Calculated properties

Ga2GeBr8 (C2/m) by rev-vdW-DF2 → density ρ 3.98 g/cc, signed distance to the hull of all other phases (positive above) 11 meV/atom
orthorhombic gallium ferrite (Pna2₁, #33) by HSE06 → computed direct gap E_g^dir 3.86 eV, density ρ 5.54 g/cc, signed distance to the hull of all other phases (positive above) 9 meV/atom [observed: density 5330 kg/m³; FeGaO3 (rhombohedral, R3c): band gap 2.26 eV (film, nanostructure, UV-vis absorption)]
Cu₆Ga₆Sr (Immm, #71) by r2SCAN → density ρ 7.63 g/cc, signed distance to the hull of all other phases (positive above) 42 meV/atom, atomisation energy per atom 3.45 eV atom⁻¹, N(E_F) 0.29 per eV per atom
O₇Sc₂V₂ (Fd3̄m, #227) by r2SCAN+U → net magnetization 0.2 Bohr magnetons per atom
Al₄C₄Si (Pnma, #62) by r2SCAN, without spin-orbit coupling, over all directions → effective mass of electrons 0.35 m_e
F₄₈GaTi₇Zn₈(0001) (R3̄, #148) by r2SCAN → surface energy 0.4 J/m2
Fe₈Ge₃Mn₄Si(010) (C2/m, #12) by r2SCAN → hydrogen adsorption energy calculated with the r²SCAN functional -0.91 eV, sulfur adsorption energy calculated with the r²SCAN functional -2.96 eV, hydrogen adsorption energy minus sulfur adsorption energy with the r2SCAN meta-GGA functional 2.05 eV
Sc₂Si₂O₇ (scandium disilicate) (P1̄, #2) by a search for hops corrected in HSE06 (with a learned potential, which alone relaxed some or all structures) → HSE06 migration barrier of interstitial Cu along the lowest-energy path 0.916 eV
Al₄NdNi (Cmcm, #63) by r2SCAN → majority-minus-minority spin polarisation of the current 0.00 %, lowest Drude plasma frequency in any crystal direction 3.17 eV, ħω_p (largest principal component) 4.92 eV, ρλ 18.1 10⁻¹⁶ Ω m², resistivity–mean free path product along the most favorable axis 13.0 10⁻¹⁶ Ω m², ρλ along the worst axis 30.0 10⁻¹⁶ Ω m²
Al₂CaP₂ (R3̄m, #166) by HSE06 → computed direct gap E_g^dir 2.38 eV, density ρ 2.43 g/cc, signed distance to the hull of all other phases (positive above) 22 meV/atom
CaTe₅Zn₄ (P3m1, #156) by r2SCAN+rVV10 → density ρ 5.09 g/cc, signed distance to the hull of all other phases (positive above) 123 meV/atom, atomisation energy per atom 2.84 eV atom⁻¹
Eu₄OSb₂ (I4/mmm, #139) by r2SCAN+rVV10 → maximum on-site magnetic moment 6.81 μ_B, magnetic polarization J 1.67 T, Fermi-level spin polarization magnitude 99 %, lowest energy among non-FM spin configurations, referenced to FM 6 meV per magnetic atom
Bi₂Pb₅Te₈(0001) (P3̄m1, #164) by r2SCAN+rVV10 → surface energy 0.1 J/m2
GaLi₂ (Cmcm, #63) by r2SCAN+rVV10 → elongation of the equilibrium crystal shape 1.04, flatness of the equilibrium crystal habit 1.188, proportion of the equilibrium particle surface occupied by the dominant facet type 36 %, ⟨γ⟩_Wulff 0.86 J/m2, ΔE_f (5 nm particle) -0.211 eV atom⁻¹, degree of sphericity of the equilibrium crystal habit 0.94
L12 InLa₃(111) by RPBE → DFT-RPBE adsorption energy E_ads of H -0.67 eV, OH adsorption energy (RPBE) -1.98 eV, RPBE adsorption energy difference ΔE_H − ΔE_OH 1.31 eV
Ag₂S₃Si(001) (P2₁/c, #14) by r2SCAN+rVV10 → ionization potential (IP) 5.7 eV
AgIrS₂ (P2₁/m, #11) by r2SCAN+rVV10 → net magnetization 0.0 Bohr magnetons per atom
smirnite (Bi₂O₅Te) by HSE06+D3 → computed bandgap 3.2 eV [observed: band gap 3.21 eV]
MgNaSb (P4/nmm, #129) by r2SCAN+rVV10 → E_form -0.6 eV atom⁻¹
1T-platinum ditelluride by optB88-vdW → ⟨γ⟩_Wulff 0.50 J/m2, proportion of the equilibrium particle surface occupied by the dominant facet type 37 %, flatness of the equilibrium crystal habit 2.36, elongation of the equilibrium crystal shape 1, degree of sphericity of the equilibrium crystal habit 0.82, ΔE_f (5 nm particle) -0.254 eV atom⁻¹
farringtonite tribasic magnesium phosphate by r2SCAN → computed bandgap 6.0 eV
AgBr₃Cd (P2₁, #4) by r2SCAN+D4 → shear modulus of elasticity 3 GPa, Young modulus 9 GPa
YTh3 (C2/m) by r2SCAN → shear modulus of elasticity 31 GPa, Young modulus 77 GPa
Pd13Hg3 (I4/mmm) by r2SCAN → E_form -0.1 eV atom⁻¹
Cd₃In₂Se₆ (R3, #146) by an optimally tuned hybrid with spin-orbit coupling → computed bandgap 2.0 eV
CdHg₃S₄ (I4̄2m, #121) by the study of doping limits (r2SCAN+rVV10, against HSE06's band edges) → n-type doping limit below the CBM -0.76 eV, Fermi-level limit for hole doping, measured upward from the top of the valence band -0.09 eV, lesser of the p-type doping limit above E_V and the n-type doping limit below E_C -0.76 eV
NaPd2Se3 (P-3m1) by r2SCAN+rVV10 → shear modulus of elasticity 15 GPa, Young modulus 39 GPa
K2Ca2Si2O7 (P63/mcm) by DD-RSH-CAM → computed bandgap 7.0 eV
FeSbTe (P21/c), no spin by r2SCAN → density ρ 8.24 g/cc, atomisation energy per atom 3.14 eV atom⁻¹ [observed: FeSbTe (arsenopyrite type, P21/c): density 7.97 g/cm³ (298 K, X-ray density)]
MnNiO₆Tb₂ (P2₁/c, #14) by r2SCAN+U → E_form -2.9 eV atom⁻¹
hexagonal GaO₃Y (P6₃cm, #185) by a fit to the RPA's screening (on r2SCAN's bands) → screening parameter μ 1.43 Å⁻¹
Hf₃Nb₃Sn₂ (R32, #155) by r2SCAN → E_form -0.2 eV atom⁻¹